{"compound": "calcite-type AlBO3", "method": "PBEsol", "enthalpy of formation [eV per atom]": -2.77}
{"compound": "Sn3Ge7", "space_group": "Cm", "system": "Sb substituting for Sn (next to 2 Ge and 2 Sn), 16.7% Sb", "method": "AM05", "N(E) within ~0.4 eV of E_F [states/eV per atom]": 0.164}
{"compound": "Ge2N4Si", "space_group": "Imma, no. 74", "system": "neutral germanium-on-silicon antisite defect (GeSi), 28-atom simulation cell", "method": "PBE", "mean outward NN displacement Δr around the defect [Å]": 0.070, "largest displacement of a host atom [Å]": 0.084}
{"compound": "1T-HfSe2", "space_group": "P-3m1", "system": "sheet, 5 layers", "method": "LDA (VWN)", "calculated band gap [eV]": 0.23, "measured": "HfSe2 (P-3m1): band gap = 1.13 eV (n-type)"}
{"compound": "L10 NiFe", "space_group": "P4/mmm", "system": "(110) surface, 10.7 Å film", "method": "PBE", "surface energy [J/m^2]": 2.39}
{"compound": "BiITe", "space_group": "P3m1, no. 156", "system": "free-standing 2D crystal, 1 ML", "method": "PBE+D3(BJ)", "remark": "doubtful", "IP [eV]": 5.91}
{"compound": "Ge", "space_group": "C2/m, no. 12", "method": "r²SCAN", "mean separation ⟨d⟩ between germanium and its 4 closest neighbors [Å]": 2.461}
{"compound": "AsBeGeP", "space_group": "R3m, no. 160", "system": "(11-20) surface, film thickness 7.6 Å", "method": "PBE", "average nearest-neighbor distance [Å]": 2.230, "z_max − z_min of the slab's atomic positions [Å]": 6.349, "shortest interatomic distance [Å]": 2.162}
{"compound": "SSeSn", "space_group": "C2/m, no. 12", "system": "free-standing 2D crystal, 2L", "method": "HSE06", "calculated band gap [eV]": 1.58, "measured": "SSeSn (alloy, P-3m1): band gap = 1.59 eV (nanostructure, diffuse reflectance)"}
{"compound": "ZnSiN2", "space_group": "P3m1", "system": "neutral Zn vacancy, 36-atom cell", "method": "PBE+D3", "remark": "doubtful", "total spin moment per cell [Bohr magnetons]": 0.222, "highest spin magnetic moment among all atomic sites [Bohr magnetons]": 0.082}
{"compound": "NbO4Ti", "space_group": "Pc, no. 7", "method": "optB88-vdW", "remark": "doubtful: it includes the strain energy of another functional's geometry", "enthalpy of formation [eV per atom]": -3.15}
{"compound": "Mn", "space_group": "P4132, no. 213", "system": "(001) surface, film thickness 5.9 Å", "method": "PBE", "remark": "doubtful: it includes the strain energy of another functional's geometry", "surface energy [J/m^2]": 3.26}